Simulation summary

Calculations on rhombohedral BeOsB3 (R3m) with PBE yield a V/N of 8.6 Å³ per atom.

Calculations on Mn7V2O10 (P-1) with PBE+U yield a V/N of 11.6 Å³ per atom.

With r2SCAN+U, we obtain for CoMnTi2O6 (P1) a V/N of 10.7 Å³ per atom.

Calculations on orthorhombic NiK2P2 (Cmcm) with r2SCAN yield a V/N of 25.1 Å³ per atom. Measurements on NiK2P2 (Cmcm) find a volume of 24.76 Å³/atom (diffraction).

Calculations on orthorhombic MnLi2Cl4 (Imma) with r2SCAN yield a V/N of 20.5 Å³ per atom.

With r2SCAN+rVV10, we obtain for hexagonal SrICl (P-62m) a V/N of 30.4 Å³ per atom.

With r2SCAN, we obtain for Sc2Co2In (P4/mbm) a V/N of 17.4 Å³ per atom.

Calculations on CsMnPdCl5 (Imma) with PBE yield a V/N of 40.6 Å³ per atom.

Calculations on monoclinic Cr2Al3Co3O12 (P21) with r2SCAN+U yield a V/N of 9.5 Å³ per atom.

With r2SCAN, we obtain for hexagonal Ni2CoTi (P63/mmc) a V/N of 11.4 Å³ per atom.

Calculations on Cs2PaUO6 (Fm-3m) with HSE06 yield a V/N of 16.9 Å³ per atom.

Calculations on LaNd2Ta3O12 (Cmc21) with r2SCAN+rVV10 yield a V/N of 13.3 Å³ per atom.

Calculations on orthorhombic AgCs2I3 (Pnma) with HSEsol yield a V/N of 45.1 Å³ per atom. Measurements on it find a volume of 45.63 Å³/atom (diffraction).

With r2SCAN, we obtain for orthorhombic K2GeO3 (Cmc21) a V/N of 18.1 Å³ per atom.

With r2SCAN, we obtain for Li2CaAg (Fm-3m) a V/N of 21.2 Å³ per atom.

Calculations on cubic BiAuSrBa (F-43m) with r2SCAN+rVV10 yield a V/N of 33.3 Å³ per atom.

With r2SCAN, we obtain for trigonal WOsLiO6 (P321) a V/N of 10.2 Å³ per atom.

Calculations on monoclinic Lu2TeO6 (P2/c) with r2SCAN yield a V/N of 12.1 Å³ per atom.

With r2SCAN+U, we obtain for Na3NiF6 (P21/m) a V/N of 12.0 Å³ per atom. As measured, Na3NiF6 (P21/c) has a volume of 12.11 Å³/atom (diffraction).

Calculations on Na2CuAlP2 (P-4m2) with r2SCAN+rVV10 yield a V/N of 17.6 Å³ per atom.

With PBE, we obtain for orthorhombic Ir2PaLu (Amm2) a V/N of 20.8 Å³ per atom.

Calculations on K3SiF7 (R-3) with PBE yield a V/N of 16.7 Å³ per atom.

Calculations on rhombohedral V2Mg3O5 (R3m) with r2SCAN+U yield a V/N of 9.6 Å³ per atom.

Calculations on PaCoGeH2 (P-6m2) with r2SCAN+rVV10 yield a V/N of 11.4 Å³ per atom.

Calculations on NiHfTe (P4/nmm) with PBE yield a V/N of 21.4 Å³ per atom.

With r2SCAN, we obtain for V2H2O (P-3m1) (no spin) a V/N of 7.2 Å³ per atom.

Calculations on orthorhombic Th3SiC (Cmcm) with r2SCAN yield a V/N of 24.2 Å³ per atom.

With r2SCAN, we obtain for hexagonal Ga3AuHf2Sc3 (P63/mcm) a V/N of 19.7 Å³ per atom.

With r2SCAN, we obtain for cubic Ga6FeCe2 (Fm-3m) a V/N of 19.3 Å³ per atom.

With r2SCAN+rVV10, we obtain for SnCl2F2 (Cmce) a V/N of 22.4 Å³ per atom.

Calculations on Ca2CuOsO6 (P21/c) with r2SCAN yield a V/N of 11.4 Å³ per atom.

Calculations on orthorhombic BeCoB (Pnma) with r2SCAN yield a V/N of 7.4 Å³ per atom.